* Al3PAs2(11-20) surface (space group #156), 6.0 Å thick layer: PBE+D3(BJ) computed Eg^dir 0.450 eV
* Na2ClF (space group P4/mmm), (110) surface, 8.0 Å film: PBE electron affinity χ 1.74 eV
* ScGe2SbS5 (space group P3m1), sheet, 1 layer: optB88-vdW (remark: doubtful) electron affinity χ 5.54 eV
* Ba2ZnSb2 (space group #72): PET-OMAD-S (machine-learned potential) volume per atom 34.6 Å³/atom; vs measured: volume 35.37 Å³/atom (200 K, diffraction)
* BaLaGaO4 (space group I4mm), (100) surface, 9.9 Å film: PBE E_surf 0.81 J/m²
* BaPbSn2O6 (space group #25): PBE formation enthalpy -1.76 eV per atom
* La3ScGe3(11-20) surface (space group #187), 11.7 Å thick layer: PBE nearest-neighbor distance averaged over all atoms 2.889 Å, vertical distance between the film's topmost and bottommost nuclei 9.851 Å, shortest nearest-neighbor distance 2.656 Å
* SnS2(001) surface (space group #227), 5.2 Å thick layer: PBEsol nearest-neighbor distance averaged over all atoms 2.472 Å, vertical distance between the film's topmost and bottommost nuclei 2.935 Å, shortest nearest-neighbor distance 2.456 Å
* Sn3Si3N8 (space group #174), v_N (q = 0) center (next to 3 Sn), 28-atom cell, μi = μi(pure element): r2SCAN (remark: doubtful: the cell's symmetry or starting geometry may have kept it from a lower structure) defect formation energy 1.73 eV
* Ge5STe4 (space group #8), v_Te (q = 0) center (site 4 of 4), 30-atom supercell: PBE average displacement of first-nearest-neighbor atoms away from the defect site -0.124 Å, largest host-atom relaxation distance 0.826 Å
* Ga2AlN3 (space group #156), Si_Ga center (site 2 of 2), 1 of 8 replaced: MACE-MPA-0 (machine-learned potential) energy of substitution -0.94 eV
* β-Si3N4 (space group #176), C_N center (site 1 of 2), 1 of 24 replaced: PBEsol a 7.671 Å, c-axis lattice parameter 2.906 Å, ⟨dNN⟩ (dopant site, 3-fold coordination) 1.810 Å, ΔV/V (per-atom volumes) 0.946 %